Within DFT-PBE, rutile TiO₂ in No. 136 is found to have a volume of 10.7 Å³/atom. Experimentally, it has a volume of 10.41 Å³/atom (diffraction).

ordered MoS₀.₅Se₁.₅ in No. 31 was studied in PBE+D3(BJ), where its lattice constant a equals 3.245 Å, its lattice constant b equals 5.617 Å, its lattice constant c equals 12.59 Å, its density equals 6.669 g/cm³, its mean distance to the nearest neighbour equals 2.463 Å and its mean spacing of the layers equals 6.296 Å.

Li₄Mg₃Bi in No. 229 was studied in DFT-PBEsol, where its bulk modulus equals 29 GPa.

Within DFT-PBEsol, a neutral P antisite on the In site (P_In) (site 1 of 4) in ordered In₀.₈Ga₀.₂P₀.₆As₀.₄ in No. 8 (30-atom cell) is found to have a mean outward shift of the defect site's first shell of neighbours of -0.112 Å and a largest shift of a host atom of 0.148 Å.